crystal & symmetry & case & method & remark & result & measured \\
\hline
LaCu2SnSb & - & (110) film, about 9 Å thick ({100} on the underlying tetragonal axes), with Au for the outermost Cu & HSE06 & - & density of states within about 0.2 eV of the Fermi level 0.304 states/eV per atom & - \\
GaTi$_2$ & Cmcm & Mo substitutional on Ti (Mo$_{\mathrm{Ti}}$) (next to 4 Ga and 8 Ti), 1/24 substitution & HSEsol & - & density of states within about 0.4 eV of the Fermi level 0.579 states/eV per atom & - \\
W$_2$ZnMgN$_4$ & Imm2 & - & LDA & doubtful: it includes the strain energy of another functional's geometry & energy of mixing from MgWN2 and ZnWN2 in the P63/mmc structure -6.052 meV/atom & - \\
chalcopyrite silver aluminum sulfide & I$\bar{4}$2d & Re substitutional on Ag (Re$_{\mathrm{Ag}}$), 1/8 substitution & HSE06 & doubtful: a hybrid seldom loses a moment, so this one has probably kept a false state from its start & calculated widest gap near the Fermi level 1.387 eV; calculated gap between filled and empty levels 0.000 eV; net spin moment of the cell 0.000 μB; largest spin moment on one atom 0.000 μB & undoped AgAlS2 (I-42d): band gap = 3.19 eV (single crystal, 300 K, thermoreflectance) \\
TiMo3Si2C6 & P3m1 & V substituting for Ti, 1 in 4 & r²SCAN & - & lattice constant a 3.149 Å; lattice constant c 16.64 Å; mean distance from the doped site to its 4 nearest neighbours 1.931 Å; change in volume per atom -0.694 % & - \\
TlCaI$_3$ & P2$_1$/m & ultrathin sheet, 4-layer slab & HISS+SOC & - & ionization potential 6.52 eV & - \\
Mn$_2$ZrP$_2$ & I4/mmm & - & LDA & doubtful: it includes the strain energy of another functional's geometry & formation energy -0.98 eV per atom & - \\
(0 0 1)-oriented Sn$_2$MgNa$_6$ surface & C2/m & film 9.2 angstroms in thickness & LDA & - & density of states within about 0.2 eV of the Fermi level 0.140 states/eV per atom & - \\
FeMoTa$_2$ & Fm$\bar{3}$m & - & HSE06 & doubtful: it includes the strain energy of another functional's geometry & formation energy 0.05 eV per atom & - \\
(1 0 1)-oriented NiPdLa$_4$ surface & P4/mcc & film 7.1 angstroms in thickness & HSE06 & doubtful: it includes the strain energy of another functional's geometry & surface energy 0.75 J/m² & - \\
(0 0 1)-oriented SnPdBa surface & P2$_1$3 & film 10.6 angstroms in thickness & r2SCAN+SOC & doubtful: it includes the strain energy of another functional's geometry & surface energy 0.77 J/m² & - \\
In5Bi & R32 & (10-10) surface, 9.9 Å film & PBEsol & doubtful: the cells may differ in a second way, such as a distortion that only some of them made, so their differences needn't come from the stated change & surface energy 0.42 J/m² & - \\
Sc2Mn3Al & R-3m & neutral Mn vacancy, 24-atom cell & MVS & - & density of states within about 0.4 eV of the Fermi level 0.969 states/eV per atom & - \\
vanadium aluminum carbide MAX phase & - & Cl substitutional on C (Cl$_{\mathrm{C}}$), 1/8 substitution & r²SCAN & - & substitution energy 3.63 eV & - \\
Ti$_4$Pb$_3$SrO$_{12}$ & Amm2 & neutral vacancy on the Pb sublattice (V$_{\mathrm{Pb}}$) (site 1 of 3), pure-element reservoirs, 40-atom supercell & PBEsol & - & formation energy 4.00 eV & - \\
ZnPt$_3$La$_4$ & Pmm2 & Cd substitutional on Zn (Cd$_{\mathrm{Zn}}$), 1/4 substitution & vdW-DF3-opt1 & - & density of states within about 0.4 eV of the Fermi level 0.810 states/eV per atom & - \\
CdZn4S3Te2 & Imm2 & (100) surface, 8.1 Å film & r²SCAN & - & ionization potential 5.52 eV & - \\
Ga$_3$PdPt$_2$Mg$_3$ & P$\bar{6}$2m & - & optPBE-vdW & - & density of states within about 0.2 eV of the Fermi level 0.376 states/eV per atom & - \\
rock-salt indium nitride & - & Mg substitutional on In (Mg$_{\mathrm{In}}$), 1/16 substitution & PET-OMAD-S (machine-learned potential) & - & substitution energy -1.38 eV & - \\
BiAgCuO$_3$ & Pc & - & r²SCAN & doubtful: the gap is so narrow that the bands may be crossed or inverted & calculated band gap 0.14 eV & - \\
AuKRbSb & Ama2 & neutral vacancy on the Au sublattice (V$_{\mathrm{Au}}$), supercell of 32 atoms & r²SCAN & - & mean outward shift of the defect site's first shell of neighbours -0.007 Å; largest shift of a host atom 0.056 Å & - \\
Cu$_4$Sc$_2$Y$_2$O$_4$TeSe$_3$ & I4mm & - & SevenNet-0 (machine-learned potential) & - & bulk modulus 77 GPa & - \\
indium dibromide (InBr$_2$) & Pnna & (0 0 1) slab, film 15.5 angstroms in thickness & HSE06 & - & calculated smallest direct gap 3.599 eV & - \\
ordered Mg$_{0.75}$Hg$_{0.25}$S & Pmn2$_1$ & Bi substitutional on Mg (Bi$_{\mathrm{Mg}}$) (site 2 of 2), 1/12 substitution & r2SCAN+D3(BJ)-ATM & - & net spin moment of the cell 1 μB; largest spin moment on one atom 0.321 μB & - \\